Simulation summary

* Ti2CuAl [P4/mmm]: SOGGA11 volume per atom 16.0 Å³/atom
* Zr2Si2TeSe [P4mm], +2% biaxial strain parallel to (110): HSE06 volume per atom 21.0 Å³/atom
* LiLu2RuO6 [P2_1/c], under uniaxial strain of -0.8% in the [010] direction: PET-OMat-S (machine-learned potential) volume per atom 11.0 Å³/atom
* V2Sn [I4/mmm], 9 GPa: r2SCAN volume per atom 14.9 Å³/atom
* BaZnO2 [P3_121]: MACE-MPA-0 (machine-learned potential) volume per atom 17.6 Å³/atom; vs expt.: volume = 17.00 Å³/atom (diffraction)
* SnSi3O8 [Pmmm]: rigid-ion Morse (force field) volume per atom 9.2 Å³/atom
* PdCu2 [Fd-3m]: HSE12s volume per atom 13.1 Å³/atom
* Rb2TaSBr5 [I4mm]: PBEsol volume per atom 31.3 Å³/atom
* MgCdZn3O5 [Imm2]: SevenNet-l3i5 (machine-learned potential) volume per atom 13.2 Å³/atom
* SrYIn4 [I-4m2]: r2SCAN+SOC volume per atom 29.5 Å³/atom
* Y6Co4NiPd [I4/mmm], under uniaxial strain of -1.2% in the [100] direction: HISS volume per atom 20.8 Å³/atom
* Cs4AuBr2Cl [P2/m]: mBEEF volume per atom 49.1 Å³/atom
* CsBrF6 [R-3m]: PBEsol volume per atom 19.3 Å³/atom; vs expt.: CsBrF6 (R-3): volume = 17.48 Å³/atom (diffraction)
* chalcopyrite CuBS2, +0.75% biaxial strain parallel to (100): r2SCAN-L volume per atom 14.3 Å³/atom
* Sc3Te2Se [P-3m1]: HSE06 volume per atom 23.4 Å³/atom
* Pd6In3HfGa2 [Cmmm]: PBEsol volume per atom 16.3 Å³/atom